Task: estimate the PBEsol result for tetragonal B2NAs (P-4m2) (under 3 GPa) (remark: without LO-TO splitting).
Answer: highest phonon wavenumber at q = 0 (without LO–TO splitting) 847 cm-1

Q: What does PBEsol give for trigonal InScN2 (P3m1) (remark: without LO-TO splitting)?
A: The highest phonon wavenumber at q = 0 (without LO–TO splitting) is 562 cm-1.

Task: estimate the PBEsol result for rhombohedral GeC (R-3m) (+2% [1-100] uniaxial strain) (remark: without LO-TO splitting).
Answer: highest phonon wavenumber at q = 0 (without LO–TO splitting) 952 cm-1

Q: What does PET-OMAD-S (machine-learned potential) give for rock-salt ScSb (Fm-3m) (remark: without LO-TO splitting)?
A: The highest phonon wavenumber at q = 0 (without LO–TO splitting) is 214 cm-1.

Q: What does PET-OMAD-S (machine-learned potential) give for tetragonal TlCu2S2 (I4/mmm) (remark: without LO-TO splitting)?
A: The highest phonon wavenumber at q = 0 (without LO–TO splitting) is 286 cm-1.

Q: What does r2SCAN give for trigonal Cu2AgRh (P3m1) (remark: without LO-TO splitting)?
A: The highest phonon wavenumber at q = 0 (without LO–TO splitting) is 246 cm-1.

Task: estimate the PBE result for VB2 (P6/mmm) (on the lattice of TaB2) (remark: without LO-TO splitting).
Answer: highest phonon wavenumber at q = 0 (without LO–TO splitting) 779 cm-1

Task: estimate the PET-MAD-S 1.6 (machine-learned potential) result for orthorhombic Ta3ZrC4 (Pmmm) (remark: without LO-TO splitting).
Answer: highest phonon wavenumber at q = 0 (without LO–TO splitting) 640 cm-1

In experiments on SiC (3C (zinc blende), F-43m) at ambient pressure, the highest zone-centre phonon is 797.5 cm⁻¹ (292 K, FTIR reflectance).
Q: What does PET-OMAD-S (machine-learned potential) give for 3C-SiC (under 4 GPa) (remark: without LO-TO splitting)?
A: The highest phonon wavenumber at q = 0 (without LO–TO splitting) is 797 cm-1.

Experiment gives AlAs (F-43m) a highest zone-centre phonon of 363 cm⁻¹ (zinc blende, Raman).
Task: estimate the PBEsol result for cubic AlAs (remark: without LO-TO splitting).
Answer: highest phonon wavenumber at q = 0 (without LO–TO splitting) 354 cm-1

Task: estimate the PET-OMAD-S (machine-learned potential) result for tetragonal VWSi4 (P4/mmm) (remark: without LO-TO splitting).
Answer: highest phonon wavenumber at q = 0 (without LO–TO splitting) 422 cm-1

Q: What does PET-OMat-S (machine-learned potential) give for Mo2IrCu (P4mm) (remark: without LO-TO splitting)?
A: The highest phonon wavenumber at q = 0 (without LO–TO splitting) is 213 cm-1.